Crystal & Symmetry & Case & Functional & Theoretical band gap [eV] & experiment \\
\hline
SiGe & Pnma, No. 62 & - & GLLB-SC & 0.54 & Si0.5Ge0.5 (alloy, amorphous): optical gap 1.43 eV (film, hydrogenated a-Si,Ge:H, about 50 at.% Ge, magnetron sputtered, Tauc plot) \\
ZnSiN$_2$ & P3m1, No. 156 & (11$\bar{2}$0) facet, 6.1 Å film & HSE06@PBE & 2.74 & - \\
SiO$_2$ & Pna2$_1$, No. 33 & (100) facet, 10.2 Å film & DFT-r2SCAN & 2.84 & bulk SiO2 (amorphous, fused silica): band gap 8.7 eV \\
InGaAlP3 & P3m1 & (11-20) surface, 7.9 Å film & HSE06@PBE & 2.02 & - \\
SnHfO$_3$ & R$\bar{3}$, No. 148 & - & HSE06@PBE & 3.10 & - \\
ZrTiGeSi$_3$ & C2, No. 5 & - & LAK & 0.00 & - \\
Mg$_6$ZnCd$_3$O$_{10}$ & Pm, No. 6 & - & DFT-HSE06 & 3.29 & - \\
CuPt-ordered InGaSb$_2$ & - & (11$\bar{2}$0) facet, 6.8 Å film & DFT-r2SCAN & 0.30 & bulk Ga0.5In0.5Sb (alloy, F-43m): band gap 0.34 eV \\
orthorhombic MgGeN2 & Pna21 & (100) surface, 13.7 Å film & DFT-PBEsol & 1.44 & MgGeN2 (Pna21): band gap 4.28 eV (film, optical transmittance) \\
ilmenite-type CdSnO$_3$ & - & - & DFT-r2SCAN & 1.77 & band gap 3.07 eV (ilmenite) \\
CuPt-ordered In$_2$AsSb & R3m, No. 160 & (11$\bar{2}$0) facet, 6.7 Å film & RPBE & 0.60 & InAs0.50Sb0.50 (alloy, zinc blende, F-43m): band gap 0.11 eV (film, 5 K, magneto-infrared transmission) \\
Si$_3$H & - & two-dimensional (2D) nanosheet, with Br for the outermost H & DFT-HSE06 & 1.57 & - \\
CdMg$_3$Se$_4$ & P$\bar{4}$3m, No. 215 & - & PBEsol+D3(BJ) & 1.79 & - \\
Cd$_2$STe & P3m1, No. 156 & - & DFT-HSE06 & 0.87 & - \\
InSn & C2/m & - & DFT-PBE & 0.00 & InSn (phase not stated): band gap 0 eV (a metal, no gap) \\
HfZrN$_2$Br$_2$ & Pmm2, No. 25 & - & PBE+D3(BJ) & 1.94 & - \\
Li4H4SeSO10 & P1, no. 1 & - & PBE0@PBE & 7.29 & - \\
In$_2$AlPAs$_2$ & Cm, No. 8 & (010) facet, 4.1 Å film & HSE06@PBE & 2.37 & - \\
Hf$_2$SSe$_3$ & Pm, No. 6 & - & rev-vdW-DF2 & 0.38 & Hf2SSe3 (alloy, P-3m1): band gap 1.35 eV (300 K, optical absorption edge) \\
β-Ge3N4 & P63/m & (0001) surface, 7.7 Å film & HSE06@PBE & 2.06 & - \\
B3 TiC & - & - & r²SCAN+rVV10 & 0.68 & - \\
InAlN$_2$ & P3m1, No. 156 & (11$\bar{2}$0) facet, 6.6 Å film & HSE06@PBE & 2.17 & Al0.5In0.5N (alloy, wurtzite, P63mc): optical gap 2.56 eV (film, sputtered on sapphire, degenerate n-type 10^20-10^21 cm-3, Burstein-Moss shifted) \\
In$_2$GaAs$_3$ & I$\bar{4}$m2, No. 119 & - & HSE03 & 0.44 & - \\
Al4P3As & R3m & - & DFT-HSE06 & 2.00 & - \\